DFT results

MoMnFe2 (space group #216) by DFT-r2SCAN → Mo local moment -0.76 μ_B, Mn local moment 2.27 μ_B
hexagonal Mn3Sn (space group #194) by DFT-r2SCAN → largest sphere-integrated spin magnetic moment 3.90 μ_B, total energy of the lowest non-AM ordering minus that of the lowest AM ordering -34 meV per magnetic atom [measured: ordered moment 3 μB (hexagonal, AB-stacked breathing kagome, for Mn, neutron diffraction)]
KTlNbCl6 (space group #163) by r²SCAN+rVV10 → 300 K effective density of valence-band states N_V 3e+20 per cm³, energy separation to the next valence band of the same spin 0.00 eV, energy separation between the spin-up and spin-down valence-band maxima 2.22 eV
Rb2Ag2ZrSe3S (space group #1) by r²SCAN+rVV10 shifted to the HSE06 gap → energy at which direct absorption first reaches 1 per micrometre 3.06 eV, calculated absorption edge offset above E_g 0.40 eV, energy at which direct absorption first reaches 10 per micrometre 3.45 eV, α_direct at λ = 589 nm 0.00 per μm, ideal PCE at 0.5 μm absorber thickness (direct transitions only) 3.3 %
Ba3Sn2Bi2 (space group C2/m) by r²SCAN+rVV10 → reflectivity at 450 nm 42 %, reflectivity at 550 nm 44 %, reflectivity at 633 nm 41 %, reflectivity at 650 nm 41 %
Rb2Cd5As4 (space group #63) by r²SCAN+rVV10 → calculated minimum direct band gap 0.19 eV
MgIrIn (space group #131) by DFT-r2SCAN → D(E_F) 0.30 per eV per atom
Sc3Fe2Zn (space group #123) by DFT-r2SCAN → formation energy per atom -0.10 eV per atom
MnPdO4 (space group P21/c) by r²SCAN+U → net magnetic moment μ 0.00 μB/atom
BaCaLa2In4 (space group #166) by DFT-r2SCAN → barium 5d density of states at the Fermi energy per eV per barium atom 0.60, calcium 3d density of states at the Fermi energy per eV per calcium atom 0.31, lanthanum 5d density of states at the Fermi energy per eV per lanthanum atom 0.77, lanthanum 4f density of states at the Fermi energy per eV per lanthanum atom 0.12, indium 5s density of states at the Fermi energy per eV per indium atom 0.042, indium 5p density of states at the Fermi energy per eV per indium atom 0.46
Ba6Y2Ti4O17 (space group #194) by DFT-r2SCAN → E_hull 0.0 meV per atom, cohesion energy 6.46 eV per atom, ρ 5.37 g/cc
Sc4Co3Pd (space group P4/mmm) by DFT-r2SCAN (remark: metallic, and in good metals electrons carry most of the heat) → bulk modulus divided by modulus of rigidity 1.69, speed of sound (longitudinal) 5.60 km/s, shear wave velocity 3.22 km/s, mean sound speed 3.58 km/s, θ_D 421 K, minimum phonon thermal conductivity 1.0 W m⁻¹ K⁻¹